Calculations on the (11-20) surface of ThAl2 (P6/mmm) (8.8 Å film) with r²SCAN yield an E_vac − E_F of 4.13 eV.
With GGA-PBEsol, we obtain for the (110) surface of TiNbRu2 (P4/mmm) (8.7 Å film) a density of states within about 0.2 eV of the Fermi energy of 0.743 states/eV per atom.
Calculations on In4GaBP3As3 (Cm) with DFT-LDA yield a formation enthalpy of -0.13 eV/atom.
With PET-OMAD-S (machine-learned potential), we obtain for CuAuTi2 (P4mm) an arithmetic mean of the Voigt and Reuss shear moduli of 66.68 GPa, a polycrystalline Young's modulus (Hill) of 172.8 GPa, an elastic tensor component C11 of 184.9 GPa, an elastic tensor component C12 of 129.6 GPa, an elastic tensor component C13 of 105.1 GPa and an elastic tensor component C33 of 222.1 GPa.
Calculations on the (11-20) surface of delafossite PdCoO2 (R-3m) (4.2 Å film) with r²SCAN yield an E_vac − E_F of 4.65 eV. When PdCoO2 (R-3m) is measured, the work function is 7.8 eV (single crystal, (0001) face, scanning tunnelling microscopy).
With DFT-LDA, we obtain for ordered Ge0.5Si0.5O2 (P2_1/c) a calculated minimum direct energy gap of 2.982 eV.
With DFT-LDA, we obtain for the (110) surface of SnMgS2 (P4/mmm) (11.2 Å film) a calculated band-gap energy of 0.00 eV.
With GGA-PBE, we obtain for a neutral sodium monovacancy in CdNa6Cl8 (Fm-3m) (30-atom cell) a mean outward relaxation of the nearest neighbours around the defect of 0.081 Å and a maximum atomic displacement in the host lattice of 0.104 Å.